First-principles data

We ran r²SCAN on Cr2Y2C3 [C2/m] and found that its cell volume per atom is 13 Å³ per atom. Experiment gives CuKTe (P63/mmc) a volume of 28.57 Å³/atom (diffraction). When CuKTe [Cmcm] is calculated with PBE, the cell volume per atom is 35 Å³ per atom. When Au3K3As2 [R-3m] is calculated with r²SCAN, the cell volume per atom is 28 Å³ per atom. When Co5Se4 [R3m] is calculated with r²SCAN, the cell volume per atom is 19 Å³ per atom. We ran r2SCAN+rVV10 on BiLi5S4 [R3m] and found that its cell volume per atom is 18 Å³ per atom. We ran r²SCAN on Tl2CuBeF6 [P-1] and found that its cell volume per atom is 15 Å³ per atom. We ran r²SCAN on Sn4Ru3As3 [Im-3m] and found that its cell volume per atom is 19 Å³ per atom. We ran r2SCAN+U on cubic perovskite potassium trifluoronickelate and found that its cell volume per atom is 13 Å³ per atom. When LiBeSbO4 [Imma] is calculated with r²SCAN, the cell volume per atom is 9 Å³ per atom. When Ba2Pd2Ge [Fdd2] is calculated with r²SCAN, the cell volume per atom is 26 Å³ per atom. When bismuth telluride iodide [P3m1] is calculated with r2SCAN+D3, the cell volume per atom is 39 Å³ per atom. We ran r²SCAN on Be3B11C2 [Cm] and found that its cell volume per atom is 7 Å³ per atom. We ran r²SCAN on BaAgCuS2 [I-4m2] and found that its cell volume per atom is 21 Å³ per atom. When Cr4B9 [R3m] is calculated with PBE, the cell volume per atom is 8 Å³ per atom. When K2OsTaO6 [Fm-3m] is calculated with r²SCAN, the cell volume per atom is 12 Å³ per atom. When Hf2O2SeS [P21] is calculated with PBE, the cell volume per atom is 16 Å³ per atom. We ran r²SCAN on Al3AuNi [P3m1] and found that its cell volume per atom is 15 Å³ per atom. We ran r2SCAN+rVV10 on S2O2Cl6 [P-1] and found that its cell volume per atom is 25 Å³ per atom. When tau-boride Co20Ti3B6 is calculated with r²SCAN, the cell volume per atom is 10 Å³ per atom. We ran r2SCAN+rVV10 on ordered Mg0.8Cd0.2S [R-3m] and found that its cell volume per atom is 18 Å³ per atom. When FeCoCsO4 [P312] is calculated with r2SCAN+U, the cell volume per atom is 18 Å³ per atom. When CuCs2SbBr6 [Amm2] is calculated with HSEsol, the cell volume per atom is 34 Å³ per atom. We ran r2SCAN+rVV10 on PbCaP2Se6 [P21] and found that its cell volume per atom is 25 Å³ per atom. Experiment gives HgBr (I4/mmm) a volume of 30.00 Å³/atom (diffraction). We ran r2SCAN+D4 on HgBr [I4/mmm] and found that its cell volume per atom is 31 Å³ per atom. We ran r²SCAN on OsFeHf2 [Fm-3m] and found that its cell volume per atom is 16 Å³ per atom. As measured, CuCsO2 (Cmcm) has a volume of 21.59 Å³/atom (diffraction). We ran r2SCAN+rVV10 on CuCsO2 [Cmcm] and found that its cell volume per atom is 21 Å³ per atom. We ran r²SCAN on GeReF8 [C2221] and found that its cell volume per atom is 16 Å³ per atom. We ran HSE06 on Mo2CaBaO8 [P-3m1] and found that its cell volume per atom is 19 Å³ per atom. We ran PBE on Ga3ZnNi2Li2 [Pn-3m] and found that its cell volume per atom is 13 Å³ per atom. When Ti6MnTeO16 [Cmm2] is calculated with r2SCAN+U, the cell volume per atom is 11 Å³ per atom. When Ta6Mg3O11 [P-3m1] is calculated with PBE, the cell volume per atom is 12 Å³ per atom. When BaBe2As2 [I4/mmm] is calculated with PBE, the cell volume per atom is 20 Å³ per atom.